- ZnGeBr₆, isolated sheet: r2SCAN electron affinity χ 5.39 eV
- CuWO4 [P-1], +3% biaxial strain in the (010) plane, other dimensions held: PBE highest spin moment of any atom 0.608 μB, E_strain 12.93 meV per atom, ⟨σ_∥⟩ (tension positive) 5.799 GPa [measured: unstrained CuWO4 (triclinic cuproscheelite, P-1): ordered moment 0.67 μB (for Cu)]
- WMoTe₄ [P6̄m2]: rev-vdW-DF2 min. optical phonon freq. at Γ (imag. as negative) 23.46 cm^-1
- SnGe₂S₃ [I4/mmm], in the SnGe₂Se₃ lattice: PBEsol (remark: without LO-TO splitting) highest Γ-point phonon frequency 207 cm^-1
- ZrSiS [P4/nmm]: PBE cell parameter a 3.550 Å, unit-cell parameter c 8.170 Å, density 4.883 g/cm^3, mean nearest-neighbor separation 2.614 Å, shortest Si–neighbor distance in the first coordination shell 2.510 Å, maximum first-shell Si–neighbour separation r_max 2.819 Å [measured: a = 3.546, c = 8.055 Å (tetragonal layered), density 4.91 g/cm³ (tetragonal, directly measured density)]
- KCuCrN₂ [P4̄m2]: PET-OMat-S (machine-learned potential) elastic stiffness constant C11 124.5 GPa, elastic stiffness constant C12 47.48 GPa, elastic stiffness constant C13 24.51 GPa, elastic stiffness constant C33 112.7 GPa, elastic stiffness constant C44 -7.08 GPa
- NiCu [Pm3̄m]: PBE (remark: doubtful: it includes the strain energy of another functional's geometry) ΔE_f 0.11 eV/atom
- elemental lithium (Li) [Im3̄m], starting from a body-centered cubic lattice: PET-OMat-S (machine-learned potential) volume 20.2 Å³ per atom [measured: volume 21.61 Å³/atom (293 K, diffraction)]
- Ni₂AsBr [P6̄m2], P = 15 GPa: r2SCAN (remark: doubtful: it relaxed to a cell whose proportions differ from the given one's by over 8%) density of electronic states g(E) within roughly 0.2 eV on either side of the Fermi level 0.627 states/eV per atom, Fermi velocity averaged over the Fermi surface 3.653 10⁵ m/s
- VNi₃Si₈ [Cmmm]: RPBE volume 14.3 Å³ per atom
- SnGeN₂ [R3̄m]: PBE (remark: without LO-TO splitting) highest Γ-point phonon frequency 492 cm^-1
- InGa3Se2S2 [P3m1], +1% uniaxial strain along [11-20]: PET-OMAD-S+D3(BJ) (machine-learned potential) volume 22.7 Å³ per atom
- β-Si3N4 [P63/m], -1.5% uniaxial strain along [0001], other dimensions held: PBE theoretical E_gap 4.55 eV [measured: unstrained Si3N4 (amorphous): band gap 5.0 eV (approximate value)]
- zinc metavanadate (ZnV₂O₆) [C2], biaxially strained by +2.25% in the (001) plane, cell otherwise fixed: PBE theoretical E_gap 2.51 eV [measured: unstrained ZnV2O6 (C2/m): band gap 2.09 eV (powder, diffuse reflectance)]
- Sn2GeSi [R3m]: MACE-MPA-0 (machine-learned potential) ΔE_f 0.14 eV/atom
- CuBiO₂ [P4mm]: SevenNet-l3i5 (machine-learned potential) (remark: without LO-TO splitting) highest Γ-point phonon frequency 346 cm^-1